Calculated properties

perovskite CaNbO₃, (001) surface, 10.9 Å film by BLYP (remark: doubtful: it includes the strain energy of another functional's geometry) => surface energy 1.06 J/m2
BaPt₂Zn₄, (100)-oriented slab, about 8 Å thick (on the ordered crystal's own axes), with Cd for the outermost Zn by PBEsol => work function 3.85 eV
monoclinic Ba₂Cu₂SSe₂ [C2/m, monoclinic], substitutional lead on the copper site (Pb_Cu), 1 in 8 by r²SCAN => net spin moment of the cell 1 μB, largest spin moment on one atom 0.160 μB
orthorhombic ordered GeS₀.₅Se₀.₅ [Pmc2₁, orthorhombic], 2D form, 3 layers by SCAN (remark: doubtful) => electron affinity 3.81 eV
hexagonal Ti₃Co₂Al₃ [P6̄2m, hexagonal], (101̄0) surface, 5.8 Å film by r²SCAN => surface energy 2.54 J/m2
tetragonal ScZrP₂ [P4/mmm, tetragonal], (110) surface, 5.2 Å film by HSE06 (remark: doubtful) => work function 3.68 eV
monoclinic Zr₁₀FeSb₅ [C2, monoclinic], substitutional hafnium on the zirconium site (Hf_Zr) (6-fold site), 1 in 20 by PBEsol+DMFT => largest lasting moment of a d shell in the paramagnet 1.003 μB, largest instantaneous moment of a d shell 2.037 μB
L12 FePd₃, substitutional molybdenum on the iron site (Mo_Fe), 1 in 8 by r²SCAN => lattice constant a 3.868 Å, mean distance from the doped site to its 12 nearest neighbours 2.735 Å, change in volume per atom 0.597 %
Al7P5As2 [R3m], Ge substituting for As (site 1 of 2), 1 in 8 by TASK (remark: doubtful: the moment doesn't fit the electron count, so bands are partly filled on this k-mesh) => calculated widest gap near the Fermi level 1.266 eV, calculated gap between filled and empty levels 0.000 eV
rhombohedral In₅NAs₃Sb [R3m, rhombohedral] by PET-OMAD-S (machine-learned potential) => bulk modulus 55 GPa
tetragonal MgLa₂Ir₃Ge₄ [P4̄m2, tetragonal], substitutional indium on the magnesium site (In_Mg), 1 in 4 by r2SCAN+SOC => density of states within about 0.4 eV of the Fermi level 0.538 states/eV per atom
HfZr2TiO8 [C2/m], H substituting for O (next to 1 Hf and 2 Zr), 1 in 24 by PBEsol (remark: doubtful: the cell isn't fully relaxed) => net spin moment of the cell 1 μB, largest spin moment on one atom 0.238 μB
triclinic BaVSn₂F₈ [P1̄, triclinic], (110) surface, 10.4 Å film by PBEsol => surface energy 0.14 J/m2
tetragonal Ru₂CuAl₃ [P4/nmm, tetragonal], neutral carbon interstitial defect (Cᵢ), 24-atom cell by r2SCAN+SOC => density of states within about 0.4 eV of the Fermi level 0.349 states/eV per atom
orthorhombic YTaIr₂Sb₂ [Pmn2₁, orthorhombic], (100) surface, 11.2 Å film by r²SCAN (remark: doubtful: the gap is so narrow that the bands may be crossed or inverted) => calculated band gap 0.09 eV
hexagonal Y₅Si₃ [P6₃/mcm, hexagonal], substitutional platinum on the silicon site (Pt_Si), 1 in 12 by PET-OMat-S (machine-learned potential) => substitution energy -0.40 eV
orthorhombic Mg₂GaPN₄ [Pmn2₁, orthorhombic], substitutional sulfur on the nitrogen site (S_N) (site 3 of 3), 1 in 16 by HSE06 (remark: doubtful: it includes the strain energy of another functional's geometry) => substitution energy 2.72 eV
monoclinic Ag₄GaSn [C2/m, monoclinic], neutral vacant silver site (Va_Ag) (next to 7 Ag, 1 Ga and 4 Sn), 24-atom cell by BEEF-vdW => density of states within about 0.4 eV of the Fermi level 0.293 states/eV per atom
orthorhombic ordered Mg₀.₂₅Zn₀.₇₅S [Pmm2, orthorhombic], substitutional lithium on the magnesium site (Li_Mg), 1 in 4 by WC => calculated widest gap near the Fermi level 2.535 eV, calculated gap between filled and empty levels 0.000 eV; vs experiment: Mg0.25Zn0.75S (alloy, P63mc): band gap 3.95 eV (film, 300 K, optical transmission)
SrPtIn [P213], (001) surface, 7.0 Å film by HSE06 => density of states within about 0.2 eV of the Fermi level 0.356 states/eV per atom
Sc4GeO8 [C2/m], (100) surface, 10.1 Å film by LDA => electron affinity 4.75 eV
tetragonal Rb₂Hg₂SnI₄ [I4/mmm, tetragonal], (101) surface, 12.5 Å film by MACE-MPA-0 (machine-learned potential) => surface energy 0.06 J/m2
orthorhombic ScCo₄Al₈ [Immm, orthorhombic], substitutional cadmium on the aluminum site (Cd_Al) (next to 5 Al, 4 Co and 1 Sc), 1 in 16 by SOGGA => density of states within about 0.4 eV of the Fermi level 0.718 states/eV per atom
tetragonal Sr₂AlBiO₆ [I4/m, tetragonal], (100) surface, 11.1 Å film by EV93 => electron affinity 4.68 eV